First-principles data

According to vdW-DF2, monoclinic Fe$_4$V$_3$TiTa$_4$ (P2/m, monoclinic) has a volume of 14.8 Å³ per atom.
At the MACE-MPA-0 (machine-learned potential) level, tetragonal InMn (P4/mmm, tetragonal) shows a volume of 17.8 Å³ per atom.
At the r²SCAN level, NiCo3B2 (Fmm2) shows a volume of 8.6 Å³ per atom.
At the r²SCAN level, Ba2Bi2O7 (C2/m) shows a volume of 21.7 Å³ per atom.
According to SOGGA, HgCdSeTe (P-4m2) (Pmm2 order with 33% unlike pairs) has a volume of 31.0 Å³ per atom.
According to r²SCAN, trigonal Be$_2$Hg$_2$SeTe$_3$ (P3m1, trigonal) (biaxially strained by +2.4% in the (10$\bar{1}$0) plane) has a volume of 28.2 Å³ per atom.
According to r²SCAN, orthorhombic CoNb (Pmma, orthorhombic) has a volume of 13.9 Å³ per atom.
At the GGA-PBEsol level, hexagonal Al$_2$PtIrMg$_4$ (P$\bar{6}$m2, hexagonal) shows a volume of 17.5 Å³ per atom.
At the GGA-PBEsol level, RbNbI5Cl (P1) shows a volume of 37.8 Å³ per atom.
According to HSEsol, tetragonal Ni$_8$MoV (P4/m, tetragonal) has a volume of 10.7 Å³ per atom.
At the MACE-MPA-0 (machine-learned potential) level, cubic GeTiO$_3$ shows a volume of 11.8 Å³ per atom.
According to r²SCAN, monoclinic ZrHf$_2$Pb$_2$O$_8$ (C2/m, monoclinic) has a volume of 15.8 Å³ per atom.
At the PET-OMat-S (machine-learned potential) level, ZrV3C2N2 (P-6m2) shows a volume of 9.9 Å³ per atom.
At the GGA-PBEsol level, tetragonal SnZnMn$_6$N$_2$ (P4/mmm, tetragonal) (uniaxial strain ε = +1% along [100]) shows a volume of 10.8 Å³ per atom.
At the HSE level, gamma-Ta$_2$Ba$_4$O$_9$ (P6$_3$/m, hexagonal) (uniaxial strain ε = +1.2% along [1$\bar{1}$00]) shows a volume of 17.8 Å³ per atom. Experiment gives unstrained Ta2Ba4O9 (P63/m) a volume of 17.83 Å³/atom (diffraction).
At the r²SCAN level, Ruddlesden–Popper Ti$_3$Sr$_4$O$_{10}$ shows a volume of 12.7 Å³ per atom.
At the GGA-PBEsol level, monoclinic LiGeBiSe$_3$ (Pm, monoclinic) shows a volume of 23.3 Å³ per atom.
According to HSE, Na2YBiTe4 (P2/m) has a volume of 32.2 Å³ per atom.
According to r²SCAN, orthorhombic C$_2$Si$_3$ (Imma, orthorhombic) (at 3 GPa) has a volume of 12.1 Å³ per atom.
At the PET-OMat-S (machine-learned potential) level, monoclinic La$_3$Si$_4$Sn$_2$ (C2/m, monoclinic) shows a volume of 25.0 Å³ per atom.
According to HSE, R-phase TiNi (P$\bar{3}$, trigonal) (uniaxial strain ε = +1% along [0001]) (remark: doubtful: the cell may not be fully relaxed) has a volume of 13.4 Å³ per atom. When unstrained TiNi (P-3) is measured, the volume is 13.66 Å³/atom (diffraction).
According to GGA-PBEsol, TiNiGe (P-62m) (at 20 GPa) has a volume of 12.3 Å³ per atom.
According to PET-OMat-S (machine-learned potential), orthorhombic Al$_3$Co$_4$Ge (Pmmm, orthorhombic) (uniaxial strain ε = -3% along [001]) has a volume of 11.7 Å³ per atom.
At the MACE-MPA-0 (machine-learned potential) level, hexagonal Gd$_2$O$_3$ (biaxially strained by +1% in the (10$\bar{1}$0) plane) shows a volume of 14.5 Å³ per atom. In experiments on unstrained Gd2O3 (Ia-3), the volume is 15.70 Å³/atom (diffraction).